Computed values

In the lab, Cu3PSe4 (Pmn21) shows a band gap of 1.35 eV (optical band gap) and a band gap of 1.4 eV (powder, 295 K, diffuse reflectance). We ran HSE06+D3 on copper selenophosphate (I-42m, tetragonal) and found that its theoretical lowest direct bandgap is 1.40 eV, its theoretical band gap with SOC is 1.25 eV, its density is 5.65 g/cm3 and its energy relative to competing phases is 7 meV/atom.

We ran r2SCAN+U on ferric molybdate (R-3c, rhombohedral) and found that its density is 3.27 g/cm3 and its energy relative to competing phases is -10 meV/atom.

When Lu3YO6 (R3, rhombohedral) is calculated with DFT (r2SCAN), the density is 8.53 g/cm3, the energy relative to competing phases is 46 meV/atom and the energy of cohesion is 7.23 eV atom⁻¹.

When Ni16Ag3Sn3As7 (R3m, rhombohedral) is calculated with DFT (r2SCAN), the V/N is 13.4 Å3/atom.

We ran DFT (r2SCAN) on NaTi6Ta4V3NS25 (0001) (P3, trigonal) and found that its γ_surf is 0.06 J m⁻².

We ran r2SCAN+rVV10 on AgPd2Te6 (R-3, rhombohedral) and found that its V/N is 25.0 Å3/atom.

We ran r2SCAN+rVV10 on K6NaCu7Te7 (P6_3/m, hexagonal) and found that its formation energy from the elements is -0.66 eV atom⁻¹.

We ran r2SCAN+rVV10 on Ta3Ru8Al3Sn2 (110) (P4/mmm, tetragonal) and found that its γ_surf is 2.74 J m⁻².

We ran DFT (r2SCAN) on MnPd7 (Fm-3m) and found that its theoretical electronic band gap is 0.00 eV.

We ran DFT (r2SCAN) on LuTh2SiC (Cmcm, orthorhombic) and found that its B0 is 88 GPa.

When Ca3Ru4Ge4 (I-43m, cubic) is calculated with DFT (r2SCAN), the shear elastic modulus is 46 GPa and the Young's modulus of elasticity is 122 GPa.

When Rb3TlCu2Nb2O2Te6 (P2_1, monoclinic) is calculated with DFT (r2SCAN), the B0 is 14 GPa.